HSE06 predicts that a neutral Ti antisite on the Mo site (Ti<sub>Mo</sub>) (next to 1 Se and 5 Te) in Mo<sub>3</sub>TiSe<sub>3</sub>Te<sub>5</sub> (P1, triclinic) (24-site supercell) has an electronic density of states near the Fermi level (within about 0.4 eV) of 0.392 states/eV per atom.
HSE06 predicts that a neutral missing vanadium atom (Va<sub>V</sub>) (next to 8 V) in RhV<sub>8</sub> (I4/mmm, tetragonal) (supercell size: 27 atoms, chemical potential limit: Rh-rich) (remark: doubtful: it includes the strain energy of another functional's geometry) has an energy of formation of 2.67 eV.
r²SCAN gives Ag substituting for Cu in Rb2NaCuF6 (Fm-3m) (1 in 4) a M<sub>tot</sub> per cell of 4 μ_B and a largest single-site spin moment (m<sub>max</sub>) of 1.151 μ_B.
rVV10 predicts that neutral Li at an interstitial site (Li<sub>i</sub>) in MoW<sub>2</sub>TaSe<sub>8</sub> (P-6m2, hexagonal) (36-atom supercell, elemental reference states) has an energy of formation of -0.46 eV.
PBEsol gives Sn substituting for In (site 1 of 3) in La2RhIn8 (Cmmm) (1 in 24) an electronic density of states near the Fermi level (within about 0.4 eV) of 0.404 states/eV per atom.
r²SCAN gives an Al<sub>2</sub>ZnPt<sub>3</sub>Zr<sub>3</sub>(010) slab (Amm2, orthorhombic) (slab thickness = 12.2 Å) a vacuum work function of 3.98 eV.
HSE06 predicts that a Cd<sub>5</sub>Se<sub>4</sub>Te(100) slab (I-4, tetragonal) (slab thickness = 9.7 Å) has a computed bandgap of 1.75 eV. Experimentally, CdSe0.8Te0.2 (alloy, P63mc) has a band gap of 1.56 eV (film, optical absorption).
PBEsol predicts that fluorite plutonia has a largest single-site spin moment (m<sub>max</sub>) of 3.689 μ_B.
MACE-MPA-0 (machine-learned potential) predicts that S on the N site (S<sub>N</sub>) (site 3 of 6) in In<sub>7</sub>N<sub>6</sub>As (P1, triclinic) (1 out of 12) has a ΔE<sub>sub</sub> of -0.62 eV.
PBEsol predicts that Ge5Si7 (P2) has a computed largest gap near E<sub>F</sub> of 0.389 eV and a computed energy separation between the highest filled and lowest empty states of 0.389 eV.
HSE06 gives SnCo<sub>4</sub>Hf<sub>8</sub>Sb<sub>3</sub> (Cm, monoclinic) (remark: doubtful: it includes the strain energy of another functional's geometry) an excess enthalpy over a mechanical mixture of P21/m Hf<sub>2</sub>CoSn and P21/m Hf<sub>2</sub>CoSb of 0.307 meV per atom.
HSE06 gives a neutral Ag antisite on the In site (Ag<sub>In</sub>) (site 1 of 2) in InAg (P6/mmm, hexagonal) (36-site supercell) an electronic density of states near the Fermi level (within about 0.4 eV) of 0.312 states/eV per atom.
r2SCAN+rVV10 gives Sn2Ge3 (Cm) an electronic density of states near the Fermi level (within about 0.4 eV) of 0.069 states/eV per atom.
r²SCAN gives a PtZrGe(010) slab (Pnma, orthorhombic) (slab thickness = 7.9 Å) a vacuum work function of 4.39 eV.
r2SCAN+rVV10 predicts that a neutral O interstitial in CsFeGaF6 (P312) (27-atom cell, from the pure elements) (remark: doubtful: it includes the strain energy of another functional's geometry) has an energy of formation of -1.53 eV.
PBEsol predicts that the (010) surface of lithium azide (LiN3) (C2/m) (8.2 Å film) has a surface energy γ of 0.20 J/m^2.
r²SCAN predicts that the (100) surface of Rb2AgAuH6 (I4/mmm) (8.7 Å film) has an electron affinity of 2.06 eV.
PET-MAD-S 1.6 (machine-learned potential) gives a neutral Al antisite on the Sc site (Al<sub>Sc</sub>) (site 3 of 3) in AlIn<sub>3</sub>Sc<sub>3</sub>N<sub>7</sub> (R3m, rhombohedral) (42-atom supercell, elemental reference states) an energy of formation of 2.23 eV.
r²SCAN gives Ga<sub>2</sub>AgPtSr (P4/nmm, tetragonal) an E<sub>f</sub> of -0.66 eV/atom.
HSEsol predicts that a Sn<sub>4</sub>Cu<sub>2</sub>Ni(001) slab (C2/m, monoclinic) (slab thickness = 10.3 Å) has an electronic density of states near the Fermi level (within about 0.2 eV) of 0.301 states/eV per atom.
r²SCAN predicts that P on the S site (P<sub>S</sub>) (site 2 of 3) in HgCd<sub>3</sub>S<sub>3</sub>Te (Pmm2, orthorhombic) (1 out of 12) (remark: doubtful: the k-mesh, or the interpolation on it, may be too coarse) has a M<sub>tot</sub> per cell of 0.333 μ_B and a largest single-site spin moment (m<sub>max</sub>) of 0.063 μ_B.
r2SCAN+D3(BJ)-ATM gives the (100) surface of Sr3Al2SnGe (Imm2) (6.5 Å film) a surface energy γ of 0.99 J/m^2.
r²SCAN gives a free-standing 2D crystal of W<sub>2</sub>SeTe<sub>3</sub> (remark: doubtful) an electron affinity of 3.56 eV.
HISS predicts that a CoRhHfSc(110) slab (F-43m, cubic) (slab thickness = 8.9 Å) has a vacuum work function of 4.13 eV.